We ran vdW-DF-cx on CoPtNi (010) (space group Imm2) (3.6 Å thick) and found that its magnetic moment is 1.05 μB/atom.
When a (010)-cut slab of CoFe (roughly 8 Å in thickness, a {110} face of the cubic parent, outermost iron substituted with ruthenium) is calculated with DFT (PBEsol), the magnetic moment is 1.78 μB/atom.
When the neutral Sc vacancy (V_{Sc}) in a sheet of GeBiScTe4 (calculated in a cell of 28 atoms) is calculated with WC (remark: doubtful: the cell, or its vacuum, may be too small for this result), the electron affinity is 5.31 eV.
We ran DFT (PBEsol) on MgCdZn2S4 (space group R3m) and found that its electron effective mass is 0.17 m_e.
When Ga2YInAl2N6 (space group Cm) is calculated with DFT (r2SCAN) (remark: doubtful: it includes the strain energy of another functional's geometry), the energy of mixing from GaInAlN3 and GaYAlN3 in the C2/m structure is -0.852 meV/atom.
When a substitutional Bi impurity at the Te site (Bi_{Te}) in Mo2S2SeTe (space group P3m1) (1 in every 4 substituted) is calculated with MS2, the calculated gap between filled and empty levels is 0.000 eV.
In the lab, NiGe (Pnma) shows a = 5.4, b = 3.45, c = 5.85 Å (powder, X-ray diffraction, on the paper's own axes). We ran DFT (PBEsol) on orthorhombic nickel germanide (space group Pnma) and found that its lattice constant a is 5.317 Å, its lattice constant b is 3.437 Å, its lattice constant c is 5.731 Å, its density is 8.329 g/cm³, its mean distance to the nearest neighbour is 2.322 Å and its shortest distance between two atoms is 2.322 Å.
We ran DFT (PBEsol) on CuAu-I Al0.5Ga0.5As and found that its shear modulus (Hill average) is 41.01 GPa, its Young's modulus (Hill average) is 103.2 GPa, its energy of mixing from GaAs and AlAs in the F-43m structure is 4.308 meV/atom, its Poisson's ratio (Hill average) is 0.258, its longitudinal speed of sound in a polycrystal is 5.292 km/s and its transverse speed of sound in a polycrystal is 3.023 km/s.
We ran DFT (PBE) on the (110) surface of Li2PdAl (space group F-43m) (10.8 Å film) (remark: doubtful) and found that its density of states within about 0.2 eV of the Fermi level is 0.389 states/eV per atom.
As measured, SiO2 (P42/mnm) has an optical gap of 8.75 eV (single crystal, 290 K, optical absorption threshold). We ran HSE06@PBE on orthorhombic tridymite (SiO2) (space group C2221) and found that its calculated smallest direct gap is 7.427 eV.
We ran PBE+D3(BJ) on ordered Zr0.5Ti0.5S3 (space group Pm) and found that its density is 3.612 g/cm³, its mean distance to the nearest neighbour is 2.295 Å, its lattice constant a is 4.998 Å, its lattice constant b is 3.495 Å, its lattice constant c is 8.788 Å and its β of the conventional cell is 96.97 °.
We ran hybrid DFT (HSE06) on a substitutional Bi impurity at the Mo site (Bi_{Mo}) in ordered W0.5Mo0.5Se2 (space group P-1) (1 in every 4 substituted) (remark: doubtful) and found that its net spin moment of the cell is 1 μB.
When TlInTe5 (space group I-4) is calculated with hybrid DFT (HSE06), the calculated band gap is 0.83 eV.
We ran DFT (PBE) on ordered NbW0.5Mo0.5 (space group P2/m) and found that its lattice constant a is 2.802 Å, its lattice constant b is 4.556 Å, its lattice constant c is 5.356 Å and its β of the conventional cell is 99.93 °.
We ran DFT (LDA) on Pb2PF (11-20) (space group R-3m) (6.2 Å thick) (remark: doubtful: it includes the strain energy of another functional's geometry) and found that its surface energy is 0.72 J/m2.
When Sn2SSe (space group Amm2) is calculated with rev-vdW-DF2, the volume is 25.5 Å³/atom.
When CoPdGe2 (100) (space group P2_1) (9.5 Å thick) is calculated with DFT (PBE), the work function is 4.62 eV.
We ran PBE+D3(BJ) on a 2D form of monoclinic indium monoselenide (space group C2/m) (2 layers thick) and found that its mean distance to the nearest neighbour is 2.676 Å, its height between the outermost atoms is 7.953 Å and its mean spacing of the layers is 4.645 Å.
When the neutral Ti vacancy (V_{Ti}) (site 1 of 2) in Ti3CN2 (space group Immm) (30-atom supercell, referenced to the pure elements) is calculated with DFT (PBEsol), the formation energy is 5.25 eV.
We ran DFT (PBE) on the neutral Li vacancy (V_{Li}) in ferroelectric lithium tantalate (space group R3c) (40-atom supercell, referenced to the pure elements) (remark: doubtful: it includes the strain energy of another functional's geometry) and found that its formation energy is 5.05 eV.
When a 2D form of alpha-tin monoxide (space group P4/nmm) (1L) is calculated with rVV10 (remark: doubtful: it includes the strain energy of another functional's geometry), the formation energy is -1.34 eV/atom.
When ZnSe (F-43m) is measured, the volume is 22.76 Å³/atom (diffraction). When zinc blende ZnSe (space group F-43m) is calculated with Stillinger-Weber (force field), the volume is 22.8 Å³/atom.
When a neutral Zn interstitial (Zn_{i}) in MgCd3Zn4O8 (space group P3m1) (32-atom supercell, referenced to the pure elements) is calculated with SevenNet-l3i5 (machine-learned potential), the formation energy is 1.77 eV.
We ran DFT (LDA) on ordered Ge0.625Si0.375 (space group P3m1) and found that its calculated gap between filled and empty levels is 0.090 eV and its calculated widest gap near the Fermi level is 0.370 eV.
We ran DFT (PBE) on the (100) face of ZrSiTe (zirconium silicon telluride) (space group P4/nmm) (9.2 Å thick) and found that its calculated band gap is 0.00 eV.
We ran DFT (PBE) on the (11-20) surface of FePtSi4 (space group R-3m) (5.7 Å film) (remark: doubtful) and found that its density of states within about 0.2 eV of the Fermi level is 0.453 states/eV per atom.
We ran DFT (PBEsol) on W2GeSi3 (space group Cmmm) and found that its density of states within about 0.4 eV of the Fermi level is 0.163 states/eV per atom.
When a sheet of ZrSn2S6 (space group C2/m) (2 layers) is calculated with PBE+D3(BJ), the electron affinity is 5.67 eV.
When Sn3PtSe8 (space group P-3m1) is calculated with r²SCAN+rVV10, the calculated widest gap near the Fermi level is 0.204 eV and the calculated gap between filled and empty levels is 0.204 eV.
We ran PET-MAD-S 1.6 (machine-learned potential) on Sn2Ge2C (space group Cm) and found that its formation energy is 0.51 eV/atom.
When the neutral Hf vacancy (V_{Hf}) (site 3 of 3) in Hf3SSe5 (space group P3m1) (calculated in a cell of 63 atoms) is calculated with DFT (LDA) (remark: doubtful), the net spin moment of the cell is 0.002 μB.
When the (10-11) surface of ilmenite-type NaNbO3 (space group R-3) (13.4 Å film) is calculated with DFT (r2SCAN), the electron affinity is 2.58 eV.